DFT results

[vdW-DF-C09] orthorhombic Y2MnFe3Ge4 [C222]: calculated electronic band gap = 0.00 eV
[PBEsol] monoclinic Pt3SSe3Te2 [Cm], +2% biaxial strain in the (001) plane: longest S–neighbour distance in the first coordination sphere = 2.460 Å, (001) out-of-plane strain = -2.800 %
[SevenNet-l3i5 (machine-learned potential)] YLa2O4Cl [P4/mmm]: atomic volume = 19.0 Å³ per atom
[PBEsol] orthorhombic Ag2CuPS4 [Ama2]: formation enthalpy = -0.23 eV per atom
[PBEsol] rhombohedral ZnAl4As4S [R3m]: atomic volume = 22.2 Å³ per atom
[mBJ] tetragonal Zn5In2S8 [I-4m2]: direction-averaged hole mass mh (harmonic mean) = 0.958 m_0
[rev-vdW-DF2] stibnite Sb2S3 [Pnma], -0.75% uniaxial strain along [001]: atomic volume = 24.1 Å³ per atom [expt.: unstrained Sb2S3 (Pnma): volume 24.30 Å³/atom (diffraction)]
[MGGAC] Ag2SnS2Te [Imm2] (remark: doubtful): direction-averaged hole mass mh (harmonic mean) = 0.378 m_0
[r2SCAN] triclinic Zr10MnW [P-1]: density ρ = 7.429 g/cm3, ⟨dNN⟩ = 2.823 Å, cell length a = 5.769 Å, b = 6.730 Å, c-axis length = 7.722 Å, mean distance between the manganese site and the 8 closest atoms = 2.786 Å
[r2SCAN-L] tetragonal UAg2Ge2 [I4/mmm]: calculated electronic band gap = 0.00 eV
[r2SCAN] tetragonal InB4N5 [I-4]: K0 = 306 GPa
[PBEsol] trigonal RuCo6Ag3 [P3m1]: formation enthalpy = 0.25 eV per atom